First-principles data

1. Ag3Cu2NiSn2 (Pm), biaxial ε_∥ = +1.5%, (001) plane: DFT (PBEsol) volume 16.0 Å³/atom
2. MgBeZn2S4 (R3m): PET-MAD-S 1.6 (machine-learned potential) volume 19.0 Å³/atom
3. Al2SeS (R3m), (0001) plane strained biaxially by +2.4%, remaining dimensions unchanged: PBE+D3(BJ) mean distance to the nearest neighbour 2.408 Å, shortest distance from Al to its first shell of neighbours 2.364 Å, longest distance from Al to its first shell of neighbours 2.571 Å
4. Cr2ZrCN2 (I4mm): DFT (PBEsol) density of states within about 0.2 eV of the Fermi level 0.515 states/eV per atom, spin polarisation near the Fermi level 22.21 %, largest spin moment on one atom 2.055 μB
5. cobalt monogermanide (Pm-3m): DFT (PBEsol) (remark: without LO-TO splitting) highest zone-center phonon 180 cm-1
6. CdZn3SeTe3 (P3m1), at 4.5 GPa: DFT (PBE) volume 27.5 Å³/atom
7. EuCdZnP2 (P3m1), biaxial ε_∥ = +3%, (11-20) plane: DFT (r2SCAN) magnetic moment 1.40 μB/atom
8. SiO2 (C2221), -3% biaxial strain in the (100) plane: DFT (PBEsol) volume 14.3 Å³/atom [experiment: unstrained SiO2 (C2221): volume = 15.08 Å³/atom (diffraction)]
9. CdCl2-type nickel dichloride, biaxial ε_∥ = -2%, (0001) plane: LDA (VWN) largest spin moment on one atom 1.406 μB [experiment: unstrained NiCl2 (R-3m): ordered moment = 2.11 μB (for Ni)]
10. MgAu3 (Pm-3m): DFT (r2SCAN) calculated band gap 0.00 eV
11. In3GaN4 (P3m1), biaxial ε_∥ = +2%, (0001) plane: DFT (PBE) energy relative to the unstrained cell 8.748 meV/atom, mean in-plane stress, positive in tension 4.668 GPa
12. B2 AuZn: PET-MAD-S 1.6 (machine-learned potential) bulk modulus 100 GPa [experiment: bulk modulus = 131.5 GPa (single crystal, from measured elastic constants)]
13. GeHfO4 (Cmmm): DFT (PBEsol) hole mass (harmonic mean over directions) 1.659 m_e, shear modulus (Hill average) 115.8 GPa, Young's modulus (Hill average) 297.1 GPa, Poisson's ratio (Hill average) 0.283, longitudinal speed of sound in a polycrystal 6.921 km/s
14. VMn3O8 (Pmmm): MACE-MPA-0 (machine-learned potential) (remark: without LO-TO splitting) highest zone-center phonon 540 cm-1
15. K2NaCrF6 (Fm-3m): PW91 (remark: doubtful: it includes the strain energy of another functional's geometry) formation energy -3.02 eV/atom
16. HfPtS2Se2, two-dimensional crystal, isotropic in-plane strain of +1.6%: DFT (r2SCAN) calculated band gap 0.92 eV
17. Cu3Zn2O5 (R-3m): MACE-MPA-0 (machine-learned potential) volume 9.9 Å³/atom
18. Ca3BaO (Pm-3m): MACE-MPA-0 (machine-learned potential) formation energy -0.85 eV/atom
19. lead sulphide, two-dimensional crystal, lattice fixed to that of SnS: DFT (PBEsol) ionization potential 4.15 eV
20. InGaPAs (Cm), biaxial ε_∥ = +1.5%, (001) plane: DFT (PBE) volume 25.5 Å³/atom
21. W2Re2SSe7 (Pm), +3.6% uniaxial strain along [100]: r2SCAN+D3(BJ) longest distance from S to its first shell of neighbours 2.396 Å, mean transverse strain -0.781 %
22. BaPt2S3 (P4_12_12): SevenNet-l3i5 (machine-learned potential) formation energy -1.00 eV/atom
23. NiAs-type manganese(II) selenide: SevenNet-l3i5 (machine-learned potential) (remark: without LO-TO splitting) highest zone-center phonon 217 cm-1
24. cubic perovskite cesium cadmium fluoride: DFT (r2SCAN) electron effective mass 0.42 m_e